First-principles data

We ran DFT-r2SCAN on Eu4SSe2Te (Cmmm) and found that its mean atomic volume is 29.3 Å3/atom.
When ordered SrS0.25Se0.75 (Pmmm) is calculated with DFT-PBEsol, the mean high-frequency relative permittivity is 5.261 and the static refractive index n(0) averaged over directions is 2.294.
We ran DFT-r2SCAN on MgPb2ZnSe4 (P-42m) and found that its density is 5.428 g/cc, its nearest-neighbor distance averaged over all atoms is 2.620 Å, its cell parameter a is 6.138 Å, its cell parameter along the c axis is 6.657 Å and its mean bond length between the Pb site and its 4 nearest neighbours is 2.947 Å.
We ran DFT-HSE06 on ordered Mg0.25Hg0.75Te (P-43m) and found that its calculated energy gap is 0.73 eV.
We ran BEEF-vdW on CoTe5 (P2/m) (remark: doubtful) and found that its mean atomic volume is 30.6 Å3/atom.
We ran DFT-r2SCAN on BaHgO2 (P63/mmc) (remark: without LO-TO splitting) and found that its highest phonon wavenumber at q = 0 (without LO–TO splitting) is 708 cm^-1.
When AgLiZnTe2 (P3m1) is calculated with DFT (LDA) (remark: doubtful: the gap is so narrow that the bands may be inverted), the direction-averaged hole mass m_h (harmonic mean) is 0.299 m₀.
When CdAgCu (I4mm) is calculated with DFT-HSE06 (remark: without LO-TO splitting), the highest phonon wavenumber at q = 0 (without LO–TO splitting) is 153 cm^-1.
We ran DFT-PBEsol on Sr4SnAs (Cmcm) and found that its incompressibility is 30 GPa.
We ran DFT-r2SCAN on LaCu (P63/mmc) and found that its electronic DOS in a window of about ±0.2 eV centered on the Fermi energy is 1.216 states/eV per atom, its mean carrier speed at the Fermi energy is 3.265 10⁵ m/s, its Drude plasma energy ħω_p averaged over directions is 4.394 eV, its bare in-plane plasma frequency ω_p,ab is 3.837 eV, its Drude plasma frequency for light polarized along c is 5.337 eV and its ρ × λ (directional average) is 9.844 10⁻¹⁶ Ω m².
When VZr2Se3S3 (P1) is calculated with r2SCAN+D3(BJ), the density is 4.632 g/cc, the nearest-neighbor distance averaged over all atoms is 2.472 Å, the cell parameter a is 5.973 Å, the b is 6.246 Å, the cell parameter along the c axis is 6.264 Å and the average bond length from S to its 3 closest atoms is 2.502 Å.
When RuPtCuAl (Pmmm) is calculated with OFR2, the ΔE_f is -0.39 eV atom⁻¹.
When ZnGa2O4 (Cmcm) (on the lattice of ZnAl2O4) is calculated with DFT-HSE06, the calculated minimum direct energy gap is 4.794 eV.
When AlLaAgIn (F-43m) is calculated with DFT (LDA), the min. optical phonon freq. at Γ (imag. as negative) is 86.81 cm^-1.
When Zn2GaAl2 (I4/mmm) is calculated with PET-MAD-S 1.6 (machine-learned potential), the ΔE_f is 0.14 eV atom⁻¹.
We ran DFT-HSE06 on Ga4NAs2Sb (I-42m) (at 1 GPa) and found that its mean atomic volume is 20.2 Å3/atom.
When HfZr2SSe5 (P3m1) is calculated with DD-PBE0, the calculated energy gap is 0.80 eV.
We ran DFT-HSE06 on AuCd2InS4 (I-42m) and found that its density is 5.552 g/cc, its nearest-neighbor distance averaged over all atoms is 2.503 Å, its cell parameter a is 5.861 Å, its cell parameter along the c axis is 11.58 Å and its mean bond length between the Au site and its 4 nearest neighbours is 2.539 Å.
We ran SCAN on Ti2Cd (I4/mmm) and found that its electronic DOS in a window of about ±0.2 eV centered on the Fermi energy is 0.570 states/eV per atom and its mean carrier speed at the Fermi energy is 2.920 10⁵ m/s.
When RhCu5 (P4/mmm) is calculated with r2SCAN+SOC, the electronic DOS in a window of about ±0.2 eV centered on the Fermi energy is 0.611 states/eV per atom.
We ran SevenNet-0 (machine-learned potential) on CaCuGe (P63/mmc) (remark: doubtful: it relaxed to a cell whose proportions differ from the given one's by over 8%) and found that its ΔE_f is -0.46 eV atom⁻¹.
We ran DFT-r2SCAN on LiSb3O4Cl2 (Amm2) and found that its ΔE_f is -1.49 eV atom⁻¹.
We ran DFT-PBEsol on RbScSbH (P3m1) and found that its arithmetic mean of the Voigt and Reuss shear moduli is 7.23 GPa, its E_VRH is 19.38 GPa, its stiffness matrix element C11 is 40.02 GPa, its stiffness matrix element C12 is 25.61 GPa and its stiffness matrix element C13 is 14.54 GPa.
We ran DFT-HSE06 on VMoPd (P4/nmm) and found that its calculated energy gap is 0.00 eV.
We ran DFT-PBEsol on Mg5ZnO6 (R32) (+0.5% biaxial strain in the (0001) plane) and found that its energy relative to the unstrained structure is 0.358 meV atom⁻¹ and its half-trace of the in-plane stress tensor (compression negative) is 1.235 GPa.
When CsAlTe2 (I4/mcm) is calculated with DFT-PBEsol (remark: without LO-TO splitting), the highest phonon wavenumber at q = 0 (without LO–TO splitting) is 336 cm^-1.
When LaAuS2 (P21/m) is calculated with DFT-PBEsol (remark: doubtful), the electron effective mass m* is 0.96 m₀.
We ran DFT-r2SCAN on RuRhP (F-43m) (remark: without LO-TO splitting) and found that its highest phonon wavenumber at q = 0 (without LO–TO splitting) is 339 cm^-1.
Experiment gives unstrained CdTe (F-43m) a highest zone-centre phonon of 141 cm⁻¹ (Raman scattering). We ran DFT-PBEsol on zinc blende cadmium telluride (F-43m) (-0.8% uniaxial strain along [110]) (remark: without LO-TO splitting) and found that its highest phonon wavenumber at q = 0 (without LO–TO splitting) is 143 cm^-1.
We ran DFT-r2SCAN on Cu2GeSSe2 (Cmc21) and found that its ΔE_f is -0.32 eV atom⁻¹.
When ordered In0.5Ga0.5Pd (Cmcm) is calculated with DFT-r2SCAN, the density is 10.24 g/cc, the nearest-neighbor distance averaged over all atoms is 2.635 Å, the cell parameter a is 6.866 Å, the b is 8.811 Å, the cell parameter along the c axis is 4.260 Å and the mean bond length between the In site and its 14 nearest neighbours is 2.978 Å.
When YSc2In2N5 (R-3m) (-1.5% biaxial strain in the (0001) plane) is calculated with DFT-HSE06, the calculated minimum direct energy gap is 2.900 eV.